Computed values

| compound | space group | system | observed | theory | remark | result |
|---|---|---|---|---|---|---|
| TiN | P63/mmc | started as P63/mmc | TiN (Fm-3m): plasma energy = 7 eV | GGA-PBEsol | - | DOS near EF (about ±0.2 eV) 0.489 states/eV per atom; average vF 4.850 10⁵ m/s; direction-averaged ωp 5.637 eV; ab-plane unscreened plasma frequency 5.253 eV; free-carrier plasma energy in the c direction 6.338 eV; directionally averaged resistivity–mean free path product 8.487 10⁻¹⁶ Ω m² |
| HfPtRhZn | I-4m2 | - | - | r²SCAN+SOC | - | enthalpy of formation -0.93 eV/atom |
| In6NP5 | Pmm2 | - | - | GFN1-xTB (tight binding) | - | B0 67 GPa |
| silicon phosphide (SiP) | I4mm | - | - | GGA-PBEsol | - | DOS near EF (about ±0.2 eV) 0.191 states/eV per atom; average vF 14.84 10⁵ m/s; direction-averaged ωp 8.329 eV; ab-plane unscreened plasma frequency 9.900 eV; free-carrier plasma energy in the c direction 3.475 eV; directionally averaged resistivity–mean free path product 10.35 10⁻¹⁶ Ω m² |
| lead(II) oxide (PbO) | Pnma | -3% biaxial strain in the (100) plane | unstrained PbO (P4/nmm): volume = 19.67 Å³/atom (182 K, diffraction) | rVV10 | - | cell volume per atom 18.9 A^3/atom |
| Au2BiNa4P | Amm2 | - | - | PET-OMat-S (machine-learned potential) | - | B0 25 GPa |
| sodium hexabromoplatinate(IV) (Na2PtBr6) | R-3 | - | - | r²SCAN+D3(BJ) | - | max. Γ phonon freq. (computed cell) 231.3 cm^-1 |
| BeO3Zn2 | Imm2 | - | - | HSE06 | - | computed lowest direct bandgap 3.560 eV |
| STeW | P-3m1 | +0.8% biaxial strain in the (0001) plane | - | r²SCAN+D3(BJ) | - | a 3.371 angstrom; c-axis lattice parameter 13.27 angstrom; mass per unit volume 8.735 g/cm^3; average nearest-neighbor distance 2.527 angstrom; shortest Te–neighbor distance in the first coordination shell 2.709 angstrom; d_max from Te to its first coordination shell 2.709 angstrom |
| LaSc2NO2 | P-3m1 | - | - | MACE-MPA-0 (machine-learned potential) | - | cell volume per atom 13.1 A^3/atom |
| Mo3N6WZr2 | P312 | - | - | GGA-PBEsol | - | DOS near EF (about ±0.4 eV) 0.329 states/eV per atom; shear modulus (VRH average) 208.9 GPa; Hill-averaged Young's modulus 518.4 GPa; second-order elastic constant C11 524.2 GPa; second-order elastic constant C12 215.9 GPa; second-order elastic constant C13 197.7 GPa |
| BeHg3S4 | P-43m | - | - | PET-OMAD-S (machine-learned potential) | - | B0 66 GPa |
| InS6Sb2Sc | R3m | +3% biaxial strain in the (0001) plane, other dimensions held | - | GW (G0W0 from PBEsol) | - | computed E_gap 1.03 eV |
| Cd2HgSe4Zn | Cm | - | - | LDA | doubtful: it includes the strain energy of another functional's geometry | enthalpy of formation -0.44 eV/atom |
| Ga3ScSe4Te2 | C2 | - | - | PET-OMAD-S (machine-learned potential) | - | enthalpy of formation -0.55 eV/atom |
| Mg3O12Si4Zn | C2 | - | - | r²SCAN | - | cell volume per atom 13.9 A^3/atom |